In experiments on unstrained LaSeF (P63/mmc), the band gap is 2.81 eV (powder, diffuse reflectance). Calculations on LaSeF in #194 (+2% biaxial strain in the (0001) plane, other dimensions held) with HSE06@PBE yield a theoretical lowest direct band-gap energy E_dir of 2.850 eV.

Calculations on CuCN in #160 with DD-PBE0 yield a theoretical lowest direct band-gap energy E_dir of 4.330 eV.